Calculated properties

When Ca3PCl3 perovskite is calculated with PET-OMAD-S (machine-learned potential), the longitudinal wave speed cL in a polycrystal is 5.914 km/s, the polycrystalline transverse sound velocity is 3.533 km/s and the Debye temperature derived from elastic moduli is 396.1 K.
We ran r2SCANh on In4P2AsSb (I-4) and found that its calculated electronic band gap is 0.80 eV.
When W2RuTiN4 (Amm2) is calculated with HSE06, the DOS within ~0.2 eV of EF is 0.215 states/eV per atom.
When Y2Zn6Sn (P-3m1) is calculated with PBEsol (remark: without LO-TO splitting), the highest Γ-point phonon frequency is 213 cm^-1.
When ZnHg2CdTe4 (P-4m2) ((110)-plane biaxial strain: +1%) is calculated with GAM (remark: without LO-TO splitting), the highest Γ-point phonon frequency is 143 cm^-1.
We ran revTPSS on SnSi7 (P3m1) ((0001)-plane biaxial strain: +3.6%) and found that its DOS within ~0.2 eV of EF is 0.070 states/eV per atom.
When SnHgPb2Te4 (P4mm) is calculated with r2SCAN, the mass per unit volume is 7.922 g/cc, the mean nearest-neighbor separation is 3.147 Å, the a-axis length is 4.511 Å, the c is 12.81 Å and the mean Hg-site bond distance (CN = 6) is 3.177 Å.
When Hg3S2Te (R3m) is calculated with PBEsol, the cell volume per atom is 28.2 Å^3/atom.
We ran HSE06 on zinc aluminum selenide (P-42m) (uniaxially strained by +1.5% along [110], zero transverse strain) (remark: doubtful: the differences between the cells may be largely numerical noise or rounding) and found that its calculated Eg^dir is 2.917 eV. Experimentally, unstrained ZnAl2Se4 (I-4) has a band gap of 3.68 eV (single crystal, 10 K, direct, from A exciton series limit, E||c, excitonic reflection spectra).
We ran r2SCAN+rVV10 on CdZnTe2 (Pmm2) and found that its cell volume per atom is 31.2 Å^3/atom.
We ran PBEsol on zinc cyanamide (I-42d) (-1.5% uniaxial deformation along [110]) and found that its static dielectric constant is 6.9.
We ran EV93 on AuYO2 (R-3m) (remark: doubtful) and found that its direction-averaged hole mass mh (harmonic mean) is 0.624 mₑ.
We ran MACE-MPA-0 (machine-learned potential) on Rh5Mo3 (Amm2) and found that its cell volume per atom is 14.5 Å^3/atom.
When AgAl7 (Cmmm) is calculated with EAM (force field) (remark: without LO-TO splitting), the highest Γ-point phonon frequency is 297 cm^-1.
When Ag2PdSc3 (P4/mmm) is calculated with TM, the DOS within ~0.2 eV of EF is 0.796 states/eV per atom.
We ran r2SCAN on SrPb2S3 (P-3m1) and found that its calculated Eg^dir is 1.524 eV.
We ran PET-OMat-S (machine-learned potential) on Al2Fe3Si (P-3m1) and found that its bulk modulus B0 is 186 GPa.
We ran r2SCAN on BiCa2Sb2 (Immm) (+2.4% biaxial strain in (100), no Poisson relaxation) and found that its DOS within ~0.2 eV of EF is 0.430 states/eV per atom, its ΔE vs. the undeformed cell is 10.26 meV/atom and its average in-plane stress (σxx + σyy)/2 (tensile > 0) is 2.103 GPa.
We ran LDA on Mg3Zn2Te5 (I-4m2) (+2.25% uniaxial strain along [001]) and found that its ΔE vs. the undeformed cell is 1.620 meV/atom and its tension-positive uniaxial stress is 0.777 GPa.
When ZnAuHf4 (Cmmm) is calculated with GAM, the lowest ω_opt(Γ) (< 0 if imaginary) is 81.04 cm^-1.
When Y2C3N6 (C2/m) is calculated with PBE0, the calculated electronic band gap is 4.32 eV.
We ran MS-PBEl on TiYN2 (R-3m) and found that its cell volume per atom is 11.8 Å^3/atom.
When AgMg2AlO4 (I-42m) is calculated with PBEsol, the electron effective mass m* is 0.32 mₑ.
When CuPt5Ag2 (I4/mmm) is calculated with PBEsol, the G_VRH is 73.46 GPa, the polycrystalline Young's modulus (Hill) is 198.8 GPa, the c11 is 360.7 GPa, the c12 is 136.4 GPa, the c13 is 187.1 GPa and the c33 is 284.0 GPa.
We ran TM on SnPbCl4 (P-1) (remark: doubtful: it includes the strain energy of another functional's geometry) and found that its energy relative to the composition-weighted average of PbCl2 and SnCl2 in their P21/m forms is 3.253 meV/atom.
When Al4ZnCdO8 (R3m) is calculated with LDA, the electron effective mass m* is 0.33 mₑ.
When Al2GaInP2Sb2 (Pm) is calculated with LDA, the calculated electronic band gap is 0.19 eV.
We ran vdW-DF2 on Al2In3AsSb4 (R3m) ((10-10)-plane biaxial strain: +2%) and found that its ΔE vs. the undeformed cell is 5.516 meV/atom and its average in-plane stress (σxx + σyy)/2 (tensile > 0) is 1.280 GPa.
When tellurium (P3121) (at a pressure of 1 GPa) is calculated with LDA (remark: without LO-TO splitting), the highest Γ-point phonon frequency is 125 cm^-1. In the lab, Te (P3221) at ambient pressure shows a highest zone-centre phonon of 142 cm⁻¹ (Raman).
When At2Cl (C2) (fixed At2Br cell) is calculated with LDA (remark: without LO-TO splitting), the highest Γ-point phonon frequency is 236 cm^-1.
We ran PBEsol on Ga5Hf3 (Pmmm) and found that its calculated electronic band gap is 0.00 eV.
When AlGa2CdLa (I-4m2) is calculated with PBEsol, the calculated electronic band gap is 0.00 eV.